Calculated properties

Calculations on KZr2(AsO4)3 (space group R-3c) with HSE06 yield a high-frequency dielectric constant of 2.85, a refractive index of 1.69, a birefringence δ of 0.010, a below-gap reflectance of 0.065 and an electronic polarizability αe of 26.8 Å³ per formula unit. Calculations on Cd8Te7Se (space group F-43m) with r2SCAN and r2SCAN+rVV10 yield a high-frequency dielectric constant of 7.42, an ionic dielectric constant of 3.06, a refractive index of 2.72, a birefringence δ of 0.000, a below-gap reflectance of 0.214 and an electronic polarizability αe of 88.0 Å³ per formula unit. Calculations on MgCd2ZnO4 (space group Imma) with r2SCAN yield a high-frequency dielectric constant of 4.79, an ionic dielectric constant of 13.2, a refractive index of 2.19, a birefringence δ of 0.001, a below-gap reflectance of 0.139 and an electronic polarizability αe of 12.0 Å³ per formula unit. With HSE06, we obtain for Ba2GeS5 (space group #8) a high-frequency dielectric constant of 4.76, a refractive index of 2.18, a birefringence δ of 0.058, a below-gap reflectance of 0.138 and an electronic polarizability αe of 28.8 Å³ per formula unit. With HSE06, we obtain for GaMoSbO6 (space group #102) a high-frequency dielectric constant of 4.82, a refractive index of 2.20, a birefringence δ of 0.152, a below-gap reflectance of 0.140 and an electronic polarizability αe of 13.3 Å³ per formula unit. With HSE06, we obtain for Gd2Ge2O7 (space group #92) a high-frequency dielectric constant of 3.41, a refractive index of 1.85, a birefringence δ of 0.015, a below-gap reflectance of 0.088 and an electronic polarizability αe of 15.8 Å³ per formula unit. Measurements on Gd2Ge2O7 (phase not stated) find a refractive index of 1.922. With r2SCAN and r2SCAN+rVV10, we obtain for K3OCl (space group #62) a high-frequency dielectric constant of 2.58, an ionic dielectric constant of 6.07, a refractive index of 1.61, a birefringence δ of 0.003, a below-gap reflectance of 0.054 and an electronic polarizability αe of 10.8 Å³ per formula unit. Calculations on SrZrSi2O7 (space group C2) with r2SCAN yield a high-frequency dielectric constant of 3.19, an ionic dielectric constant of 8.35, a refractive index of 1.79, a birefringence δ of 0.048, a below-gap reflectance of 0.080 and an electronic polarizability αe of 14.3 Å³ per formula unit. With r2SCAN, we obtain for Ca2AlRhO5 (space group #36) a high-frequency dielectric constant of 4.70, an ionic dielectric constant of 8.33, a refractive index of 2.17, a birefringence δ of 0.331, a below-gap reflectance of 0.136 and an electronic polarizability αe of 13.5 Å³ per formula unit. With r2SCAN, we obtain for Ba3Pb2(BO3)3Br (space group #20) a high-frequency dielectric constant of 3.68, an ionic dielectric constant of 11.8, a refractive index of 1.92, a birefringence δ of 0.010, a below-gap reflectance of 0.099 and an electronic polarizability αe of 34.3 Å³ per formula unit. Calculations on Sr2P6O17 (space group P21) with r2SCAN yield a high-frequency dielectric constant of 2.51, an ionic dielectric constant of 3.76, a refractive index of 1.59, a birefringence δ of 0.008, a below-gap reflectance of 0.051 and an electronic polarizability αe of 26.6 Å³ per formula unit. Calculations on K2AgF4 (space group #64) with PBEsol+U yield a high-frequency dielectric constant of 2.54, an ionic dielectric constant of 3.36, a refractive index of 1.59, a birefringence δ of 0.072, a below-gap reflectance of 0.052 and an electronic polarizability αe of 10.3 Å³ per formula unit. With r2SCAN, we obtain for FeGa3 (space group #136) a high-frequency dielectric constant of 22.3, an ionic dielectric constant of 17.4, a refractive index of 4.72, a birefringence δ of 0.015, a below-gap reflectance of 0.423 and an electronic polarizability αe of 13.0 Å³ per formula unit. Calculations on LaYF6 (space group #84) with r2SCAN yield a high-frequency dielectric constant of 2.46, a refractive index of 1.57, a birefringence δ of 0.005, a below-gap reflectance of 0.049, an electronic polarizability αe of 9.12 Å³ per formula unit and a highest infrared-active longitudinal optical mode frequency of 540 cm-1. With HSE06, we obtain for BaSr4Te5 (space group #139) a high-frequency dielectric constant of 5.31, a refractive index of 2.30, a birefringence δ of 0.002, a below-gap reflectance of 0.156 and an electronic polarizability αe of 54.0 Å³ per formula unit. With r2SCAN+U+rVV10 and HSE06, we obtain for rokühnite (FeCl2·2H2O) (remark: has imaginary modes) a high-frequency dielectric constant of 2.80, an ionic dielectric constant of 4.60, a refractive index of 1.67, a birefringence δ of 0.106, a below-gap reflectance of 0.063 and an electronic polarizability αe of 9.75 Å³ per formula unit. As measured, it has a refractive index of 1.633 (at 589 nm, middle principal value, optical data).